[PET-OMat-S (machine-learned potential)] monoclinic Al7 Co1 Mo1 Ta2 (Cm): volume = 15.3 Å³/atom
[GFN1-xTB (tight binding)] trigonal Al2 B6 N5 P3 (P3m1), -1% uniaxial strain along [1-100]: volume = 9.6 Å³/atom
[MACE-MPA-0 (machine-learned potential)] tetragonal C4 Nb4 Ti1 (I4/m): volume = 12.3 Å³/atom
[DFT (r2SCAN)] monoclinic Fe2 Ge2 Mg2 N1 (C2/m): volume = 14.1 Å³/atom
[hybrid DFT (HSE06)] cubic Ba2 Ir1 O6 (Fm-3m): volume = 15.2 Å³/atom
[HSE06+D3] ZrS2I2 (P-1): volume = 31.8 Å³/atom
[hybrid DFT (HSE06)] BN (P42/mnm): volume = 6.1 Å³/atom; vs experimental value: BN (F-43m): volume 5.91 Å³/atom (diffraction)
[DFT (r2SCAN)] tetragonal Ag3 Ga2 In1 Se6 (I-4): volume = 25.9 Å³/atom